| Compound | Symmetry | System | lab value | Method | Remark | Result |
|---|---|---|---|---|---|---|
| In3GaSe4 | - | sheet, +2% biaxial strain in its plane | - | PBEsol | doubtful | ionization potential 5.8 eV |
| YInSc5N7 | Cm | +1% biaxial strain in the (001) plane | - | PBEsol | - | longest distance from Y to its first shell of neighbours 2.355 Å; strain normal to the (001) plane -0.582 % |
| IrMoTi2Si4 | Pm, No. 6 | (001) biaxial strain, ε = -4.5% | - | PBE | - | lattice constant a 4.623 Å; lattice constant b 3.681 Å; lattice constant c 6.628 Å; density 7.307 g/cm³; mean distance to the nearest neighbour 2.409 Å; shortest distance from Mo to its first shell of neighbours 2.407 Å |
| spinel Ge3N4 | - | - | - | HSE06@PBE | - | calculated smallest direct gap 3.132 eV |
| Pd3Pb2As | R-3m, No. 166 | - | - | PBE | - | formation energy -0.2 eV per atom |
| ZrGeSb | P4/nmm, No. 129 | +3% shear, axes [100] and [001] | - | PET-MAD-S 1.6 (machine-learned potential) | - | energy relative to the unstrained cell 5.136 meV/atom; shear stress 2.481 GPa |
| Zn2La | Imma, No. 74 | under 6 GPa | Zn2La (Imma) at ambient pressure: volume 23.00 Å³/atom (diffraction) | PBEsol | - | volume 19 Å³ per atom |
| TaSc2AsN4 | P-6m2, No. 187 | - | - | PW91 | - | calculated band gap 0.0 eV |
| PdRb2F6 | Fm-3m, No. 225 | (001) biaxial strain, ε = -2% | - | PBEsol | - | density 4.246 g/cm³; mean distance to the nearest neighbour 2.159 Å; shortest distance from Rb to its first shell of neighbours 2.976 Å; longest distance from Rb to its first shell of neighbours 3.026 Å; strain normal to the (001) plane 1.661 % |
| CSi3 | P-4m2, No. 115 | - | - | PET-OMAD-S (machine-learned potential) | - | shear modulus (Hill average) 74.65 GPa; Young's modulus (Hill average) 187.7 GPa; elastic constant C11 198.4 GPa; elastic constant C12 68.83 GPa; elastic constant C13 99.03 GPa; elastic constant C33 246.0 GPa |
| VNb2TaO8 | Cmm2 | - | - | PET-OMat-S (machine-learned potential) | - | volume 12 Å³ per atom |
| SnSi2O6 | C2/c, No. 15 | +1% biaxial (100) strain at constant perpendicular cell length | - | PBE | - | calculated smallest direct gap 3.283 eV |
| AgIn2 | R3m | at 1.5 GPa | - | PBE | - | lattice constant a 3.374 Å; lattice constant c 21.02 Å; density 8.114 g/cm³; mean distance to the nearest neighbour 2.952 Å; shortest distance from In to its first shell of neighbours 2.950 Å; longest distance from In to its first shell of neighbours 3.374 Å |
| NbTi4CrN6 | P-3m1, No. 164 | - | - | PET-OMat-S (machine-learned potential) | - | formation energy -1.4 eV per atom |
| CuScS2 | P3m1, No. 156 | -2.4% uniaxial strain parallel to [0001] | - | PBEsol | - | lowest optical phonon at the zone centre (negative if imaginary) 111.0 cm⁻¹; mean electronic relative permittivity 11.04; long-wavelength refractive index (mean over directions) 3.322 |
| FeLi2SiO4 | Amm2, No. 38 | - | - | PET-OMat-S (machine-learned potential) | - | shear modulus (Hill average) 60.74 GPa; Young's modulus (Hill average) 125.8 GPa; highest zone-centre vibration of the computed cell 883.8 cm⁻¹; Poisson's ratio (Hill average) 0.036; longitudinal speed of sound in a polycrystal 6.333 km/s; transverse speed of sound in a polycrystal 4.394 km/s |
| ordered Sn0.5Si0.5O2 | C2, No. 5 | - | - | r²SCAN | - | mean electron effective mass 0.63 electron masses |
| TlCuO2 | P63/mmc, No. 194 | - | - | LDA | - | volume 15 Å³ per atom |
| matlockite-type BaFI | P4/nmm, No. 129 | - | - | PBE0 | - | calculated smallest direct gap 5.608 eV |
| Mn2PI | Cm, No. 8 | -3% uniaxial deformation along [100], cell otherwise fixed | - | HSE06 | - | net magnetic moment 0.0 μB per atom |
| Pb2RbPBr2 | P-6m2, No. 187 | (0001) biaxial strain, ε = +2% | - | PBEsol | - | energy relative to the unstrained cell 3.660 meV/atom; mean in-plane stress, positive in tension 0.948 GPa |
| SnLiCsN2 | P-4m2, No. 115 | (001) biaxial strain, ε = +1% | - | PET-OMat-S (machine-learned potential) | - | energy relative to the unstrained cell 1.476 meV/atom; mean in-plane stress, positive in tension 1.166 GPa |
| ZrSnS2Se2 | - | sheet | - | PBEsol | - | lattice constant a 3.658 Å; lattice constant b 6.500 Å; mean distance to the nearest neighbour 2.608 Å; height between the outermost atoms 3.290 Å |
| InScYN3 | P3m1, No. 156 | +1.5% shear, axes [11-20] and [1-100] | - | r²SCAN | - | energy relative to the unstrained cell 1.135 meV/atom; shear stress 1.860 GPa |
| Ru2MoNb | P4/mmm, No. 123 | (100) biaxial strain, ε = +0.75% | - | PBE | - | density of states within about 0.2 eV of the Fermi level 1.116 states/eV per atom |
| TiLi2Al | Fm-3m | - | - | PBEsol | - | volume 14 Å³ per atom |
| Na2SeO4 | Fddd, No. 70 | - | - | PBE0@PBE | - | calculated smallest direct gap 6.084 eV |
| NiMnP | Pnma, No. 62 | - | - | optB86b-vdW | - | density of states within about 0.4 eV of the Fermi level 0.653 states/eV per atom; spin polarisation near the Fermi level -45.52 %; largest spin moment on one atom 1.911 μB |
| SrScCuS3 | Cmcm | - | a = 3.832, b = 12.85, c = 9.715 Å (KZrCuS3 type, orthorhombic, single crystal, Cmcm setting, single-crystal XRD, on the paper's own axes) | PBE | - | density 3.982 g/cm³; mean distance to the nearest neighbour 2.475 Å; lattice constant a 3.842 Å; lattice constant b 12.97 Å; lattice constant c 9.786 Å; mean distance from the Sc site to its 6 nearest neighbours 2.633 Å |
| VN | P63/mmc, No. 194 | P63/mmc starting geometry | - | r²SCAN | - | density of states within about 0.2 eV of the Fermi level 0.376 states/eV per atom |
| AlMn3 | I4/mmm, No. 139 | - | - | PBEsol | - | volume 12 Å³ per atom |
| Zr2Ag | I4/mmm, No. 139 | - | - | EAM (force field) | doubtful: it relaxed to a cell whose proportions differ from the given one's by over 8% | lowest optical phonon at the zone centre (negative if imaginary) 143.0 cm⁻¹ |